Experiment gives LiF (Fm-3m) a static permittivity of 9.01 (tabulated). According to DFT-LDA, LiF (lithium fluoride) (space group P6_3/mmc, #194) has a total (electronic + ionic) dielectric constant of 5.6.
According to r2SCAN meta-GGA, WIr2Ni (space group I4/mmm, #139) has a density of states within about 0.2 eV of the Fermi energy of 0.859 states/eV per atom and a mean Fermi velocity ⟨v_F⟩ of 3.621 10⁵ m/s.
At the PET-OMAD-S (machine-learned potential) level, ordered Hg0.5Zn0.5S (space group P3m1, #156) shows an incompressibility of 65 GPa.
At the r2SCAN meta-GGA level, WTa5C6 (space group C222, #21) shows a density of states within about 0.4 eV of the Fermi energy of 0.365 states/eV per atom.